Computed values

## CdCu2Se4Si (#82), Ag substitutional on Cd (AgCd), 1 of 4 replaced
PBEsol results
lattice parameter a: 5.576 Å
unit-cell parameter c: 11.29 Å
average bond length at the dopant site (4 nearest neighbors): 2.564 Å
per-atom volume change ΔV/V0: -0.723 %

## Ge2N4Si(010) (#11), 7.6 Å thick
PBE0@PBE results
theoretical band gap: 3.03 eV

## Ir2Se3 (iridium(III) selenide) (#60)
PET-MAD-S 1.6 (machine-learned potential) results
ΔEf: -0.32 eV atom⁻¹

## PbSe3Sn (#160), 2D sheet, number of layers: 3
vdW-DF-cx results
theoretical band gap: 0.00 eV

## GeN4Si2 (#9), C substitutional on N (CN) (site 2 of 4), 6.25% C substitution
PBE results
theoretical largest energy gap near the Fermi level: 1.687 eV
theoretical ε(lowest unoccupied) − ε(highest occupied): 0.880 eV

## Sc2O2S (scandium oxysulfide) (#194), neutral vacant Sc site (VSc), 30-atom cell, chemical potentials of the pure elements
PBE results
remark: doubtful: it includes the strain energy of another functional's geometry
ΔEf: 10.57 eV

## Al2Ga3NP4 (#160)
PBEsol results
lowest Γ-point phonon frequency excluding acoustic modes (imaginary reported as negative): 57.23 1/cm

## MoSeTaTe3, 2D sheet
PBEsol+SOC results
remark: doubtful
density of states within about 0.4 eV of the Fermi energy: 0.577 states/eV per atom

## CsIKNO8 (#119)
PBE results
crystal density: 3.074 g/cm^3
lattice parameter a: 5.864 Å
unit-cell parameter c: 13.85 Å
average bond length from K to its 4 closest atoms: 2.828 Å

## CoNiCu (P3m1), (11-20) surface, 6.2 Å film
r²SCAN results
remark: doubtful: it includes the strain energy of another functional's geometry
specific surface energy: 2.20 J m-2

## In4SSeTe2 (#6), 2D sheet, number of layers: 2
PBE+D3(BJ) results
harmonic average of the effective mass of holes over crystal directions: 1.650 m₀

## zircon-type BO4Ta
optB86b-vdW results
remark: doubtful: it includes the strain energy of another functional's geometry
ΔEf: -2.92 eV atom⁻¹

## Ga2OSTe (Imm2)
PBE results
theoretical largest energy gap near the Fermi level: 1.585 eV
theoretical ε(lowest unoccupied) − ε(highest occupied): 1.585 eV

## Ge2HfTi(010) (#11), 9.5 Å thick
PBEsol results
specific surface energy: 1.72 J m-2

## AlSb (F-43m), As substituting for Sb, 1 in 16
PBEsol results
energy of substitution: -0.48 eV

## CsCl-type AlPd
r²SCAN results
density of states within about 0.2 eV of the Fermi energy: 0.305 states/eV per atom
⟨vF⟩: 10.94 10⁵ m/s

## GeSe6Sn2 (#12), 2D sheet, layer number N = 1
r2SCAN+D3(BJ) results
ionization potential: 6.14 eV

## t-tellurium(0001), 11.9 Å thick
PBE results
specific surface energy: 0.33 J m-2

## CHfNZr (#160)
PBEsol results
density of states within about 0.2 eV of the Fermi energy: 0.237 states/eV per atom
⟨vF⟩: 8.512 10⁵ m/s

## Ti3MoN2 (Imm2)
LDA results
density of states within about 0.2 eV of the Fermi energy: 0.721 states/eV per atom

## NaAgClBr (R3m), (11-20) surface, 4.1 Å film
HSE06@PBE results
theoretical band gap: 3.99 eV

## Ta3B4 (Immm), (010) surface, 8.2 Å film
PBE results
theoretical band gap: 0.00 eV

## NbS4W (#187), Br substitutional on S (BrS) (next to 3 W), 1 of 16 replaced
PBE+D3(BJ) results
energy of substitution: 1.01 eV

## 2H-SiC (P63mc), (11-20) surface, 10.8 Å film, hydrogen-capped
HSEsol results
ionization potential: 5.70 eV

## PdTe2 (palladium ditelluride) (#205), (001) slab, 13.3 Å thick
LDA results
remark: doubtful: it includes the strain energy of another functional's geometry
specific surface energy: 0.57 J m-2

## AsIn2P(11-20) (#160), 4.3 Å thick
PW91 results
ionization potential: 5.30 eV

## Pb4SnSe3Te2 (R3m)
MACE-MPA-0 (machine-learned potential) results
bulk modulus: 41 GPa

## HfNbSe4 (#10)
PBE+D3(BJ) results
lattice parameter a: 6.050 Å
length of lattice vector b: 3.553 Å
unit-cell parameter c: 6.180 Å
crystal density: 7.341 g/cm^3
mean nearest-neighbour distance: 2.616 Å
angle between the a and c axes of the conventional cell: 90.07 degrees

## ZrCl3 (zirconium trichloride) (#193)
PBE+D3(BJ) results
lattice parameter a: 6.307 Å
unit-cell parameter c: 5.997 Å
observed: a = 6.38 Å (β-TiCl3 type, X-ray diffraction)

## MgSb2O6 (P42/mnm), (100) surface, 7.1 Å film
MS2 results
theoretical band gap: 2.20 eV
observed: bulk MgSb2O6 (P42/mnm): optical gap = 4.3 eV (powder, optical)

## ferroelectric lithium niobate, neutral Li-on-Nb antisite defect (LiNb), 40-atom simulation cell
PBEsol results
net spin magnetic moment per cell: 4 μ_B
largest on-site spin moment: 0.769 μ_B

## AlN5Ti4 (#166), O substitutional on N (ON) (site 1 of 3), 20% O substitution
r²SCAN results
density of states within about 0.4 eV of the Fermi energy: 0.329 states/eV per atom